Calculated properties

* 1T-NbTe₂ (P3̄m1): vdW-DF-C09 volume per atom 26 Å3/atom; vs measured: NbTe2 (C2/m): volume 26.20 Å³/atom (diffraction)